Zr4Nb4SnGe3 (Amm2) by PET-OMat-S (machine-learned potential) → V/N 19.5 A^3/atom
ZnMgP (No. 12) by DFT (PBEsol) → V/N 18.1 A^3/atom
hcp Cd, under 1.5 GPa pressure by DFT (PBEsol) → V/N 20.6 A^3/atom [expt.: Cd (P63/mmc) at ambient pressure: volume 21.59 Å³/atom (diffraction)]
AlGa2NP2 (No. 119), [001] axis strained uniaxially by +1.5% by PBEsol+D3(BJ) → V/N 16.6 A^3/atom